{"compound": "CIN", "space_group": "R3m", "method": "r²SCAN+D3(BJ)", "heat of formation [eV atom⁻¹]": 0.42, "experiment": "formation enthalpy 39.71 kcal/mol (298 K)"}
{"compound": "SnCu3O4", "space_group": "Pc", "method": "HSE06 hybrid DFT", "maximum atom-resolved spin moment [μ_B]": 0.580}
{"compound": "PrAgAl3", "space_group": "I4mm", "system": "(100) plane strained biaxially by +0.75%", "method": "r2SCAN meta-GGA", "average volume per atom [Å^3/atom]": 20.9}
{"compound": "BiNbO4", "space_group": "Cmc21", "system": "-1% strain applied along the [100] axis", "method": "HSE06 hybrid DFT", "average volume per atom [Å^3/atom]": 13.9, "experiment": "unstrained BiNbO4 (P-1): volume 13.55 Å³/atom (diffraction)"}
{"compound": "NaInMoF6", "space_group": "P312", "system": "using the NaInTiF6 cell parameters", "method": "r2SCAN meta-GGA", "remark": "doubtful: the cell isn't fully relaxed", "maximum atom-resolved spin moment [μ_B]": 1.807}
{"compound": "BaCaAl4Se4Te4", "space_group": "C222", "system": "-0.75% strain applied along the [010] axis", "method": "EV93", "hole effective mass mh* harmonically averaged over directions [m0]": 0.691}
{"compound": "MgCd4Zn3Se8", "space_group": "P3m1", "method": "HSE06 hybrid DFT", "average volume per atom [Å^3/atom]": 26.4}
{"compound": "Na2SrSiSe4", "space_group": "I-42m", "method": "DFT (PBEsol)", "remark": "doubtful: the cell is unstable against strain in DFT", "elastic tensor component C11 [GPa]": 55.47, "elastic tensor component C12 [GPa]": 13.16, "elastic tensor component C13 [GPa]": 16.89, "elastic tensor component C33 [GPa]": 52.31, "elastic tensor component C44 [GPa]": 8.84}
{"compound": "InGa2Al3P6", "space_group": "P3m1", "method": "DFT (PBEsol)", "heat of formation [eV atom⁻¹]": -0.43}
{"compound": "Mg2ZnHg3O6", "space_group": "C2/m", "method": "MACE-MPA-0 (machine-learned potential)", "average volume per atom [Å^3/atom]": 14.1}
{"compound": "Ru4NiSi5", "space_group": "C2/m", "method": "N12", "average volume per atom [Å^3/atom]": 12.3}
{"compound": "BaNiO3-type BaTiSe3", "system": "-2% strain applied along the [0001] axis", "method": "r2SCAN meta-GGA", "strain energy Es [meV/atom]": 3.275, "axial stress under uniaxial loading (tensile positive) [GPa]": -1.813}
{"compound": "FeRhPd2", "space_group": "P4/mmm", "system": "magnetic ordering: 120° spiral", "method": "DFT (PBEsol)", "magnetic moment [μ_B/atom]": 0.00}
{"compound": "TlNbOBr4", "space_group": "C2", "system": "+1.6% biaxial strain in the (010) plane", "method": "r²SCAN+rVV10", "unit-cell parameter a [Å]": 13.28, "lattice constant b [Å]": 3.949, "lattice constant c [Å]": 7.788, "ρ_calc [g/cc]": 5.401, "average nearest-neighbor distance [Å]": 2.448, "shortest Br–neighbor distance in the first coordination shell [Å]": 2.556, "experiment": "TlNbOBr4 (C2): a = 13.049, b = 4.027, c = 7.706 Å (crystal structure determination, on the paper's own axes)"}
{"compound": "Pb2ZnSnTe4", "space_group": "R3m", "method": "PET-OMAD-S (machine-learned potential)", "remark": "without LO-TO splitting", "highest-frequency Γ mode without LO–TO splitting [cm^-1]": 139}
{"compound": "Rn", "space_group": "Fm-3m", "method": "rVV10", "hole effective mass mh* harmonically averaged over directions [m0]": 0.835}